DFT results

When PbMoF6 (P312) (-3% uniaxial strain along [0001]) is calculated with HSE06, the net magnetic moment μ is 0.25 Bohr magnetons per atom.
We ran PBEsol+SOC on NiCo<sub>6</sub>Al (#123) and found that its net magnetic moment μ is 1.17 Bohr magnetons per atom.
In the lab, SrFeO3 (Pm-3m) shows a saturation moment per atom of 0.7 μB (in a saturating field, 4 K, pulsed-field magnetization along [111]). When cubic perovskite SrFeO<sub>3</sub> (#221) (FM configuration) is calculated with MS-B86bl, the net magnetic moment μ is 0.74 Bohr magnetons per atom.
We ran HSE12s on ZrMn<sub>6</sub>GaPb<sub>5</sub> (#187) (remark: not the ground state) and found that its net magnetic moment μ is 1.91 Bohr magnetons per atom.
When Zr<sub>2</sub>VNiGe<sub>2</sub> (#115) is calculated with LDA, the net magnetic moment μ is 0.08 Bohr magnetons per atom.
When Pr<sub>2</sub>O<sub>2</sub>Te (#164) is calculated with MS-B86bl, the net magnetic moment μ is 0.80 Bohr magnetons per atom.
We ran HSE06 on Fe<sub>3</sub>Pt<sub>4</sub>Al (#47) and found that its net magnetic moment μ is 1.34 Bohr magnetons per atom.
When Tb<sub>2</sub>O<sub>3</sub> (#164) is calculated with r2SCAN, the net magnetic moment μ is 2.40 Bohr magnetons per atom.
When Sr<sub>2</sub>Co<sub>3</sub>Ag<sub>4</sub> (#69) is calculated with MS-B86bl (remark: not the ground state), the net magnetic moment μ is 0.49 Bohr magnetons per atom.
We ran HSE06 on FeWO<sub>4</sub>Cl (#59) (FM configuration) and found that its net magnetic moment μ is 0.71 Bohr magnetons per atom.
We ran SOGGA on Co<sub>2</sub>PtCu (#47) and found that its net magnetic moment μ is 0.95 Bohr magnetons per atom.
We ran HSEsol on Nb<sub>2</sub>CoAl<sub>4</sub> (#8) ((001)-layered antiferromagnetic order) and found that its net magnetic moment μ is 0.00 Bohr magnetons per atom.